Calculated properties

compound	space group	case	method	remark	magnetic moment [μB/atom]	observed
tetragonal Al1 Cr1 Lu2 O6	P4/mmm	-	GGA-PBEsol	not the ground state	0.30	-
CsCr5S8	C2/m	at 0.5 GPa	GGA-PBEsol	-	1.07	-
orthorhombic Co1 Fe2 Ga4 Ir4 Ni3 Zr2	Fmm2	-	BLYP	-	0.36	-
tetragonal Co2 Fe4 Pt1	I4mm	-	r²SCAN	-	2.21	-
D019 Fe₃Ga	-	(0001) biaxial strain, ε∥ = -3%, ε⊥ = 0	r²SCAN	-	1.74	-
Hf2TiTaO8	C2/m	-	MGGAC	-	0.08	-
rhombohedral Cd1 F6 Mo1	R3̄	-	WC	-	0.25	-
rhombohedral Co1 Nb4 Ni1 W2	R3̄m	-	r2SCAN+rVV10	-	0.33	-
monoclinic Al1 Cl6 Ni1	C2/m	ε_biax = +1.5% in the (100) plane	optPBE-vdW	-	0.12	-
orthorhombic Fe1 Mn1 Pt1 Ti1	Pmmm	-2.4% strain applied along the [001] axis	GGA-PBEsol	-	1.05	-
hexagonal Al3 Ni2 U1	P6/mmm	-	HISS	not the ground state	0.44	-
Fe2CoGe	F-43m	-	TASK	-	1.60	saturation moment per atom = 1.25 μB (polycrystal, 5 K, SQUID magnetometry at 5 T)
tetragonal Co1 La1 Pb1	P4/nmm	-	TM	-	0.47	-
trigonal Ba3 Nb2 Ni1 O9	P3̄m1	-0.75% strain applied along the [112̄0] axis	GGA-PBEsol	-	0.13	unstrained Ba3 Nb2 Ni1 O9 (P-3m1): saturation moment per atom = 0.1467 μB (polycrystal, in a saturating field, 1.4 K, high-field DC magnetization)
monoclinic Fe1 Pt5	C2/m	ε_biax = +2% in the (100) plane	MS-PBEl	-	0.78	-
rhombohedral Mn1 N2 Si1	R3̄m	-	vdW-DF-C09	not the ground state	0.00	-